Simulation summary

Formula, Space group, Case, Theory, Volume [Å³ per atom], experimental value
BeS4Zn3, "I-42m, #121", -, DFT (PBEsol), 17.8, -
A-type O3Y2, -, +2.25% strain applied along the [1-100] axis, PET-MAD-S 1.6 (machine-learned potential), 13.6, unstrained O3Y2 (Ia-3): volume = 14.81 Å³/atom (diffraction)
SrAl2Si2O8, P-3, -, PET-OMAD-S (machine-learned potential), 13.7, -
Hg4PbSe4Te, "Imm2, #44", -, r2SCAN meta-GGA, 32.6, -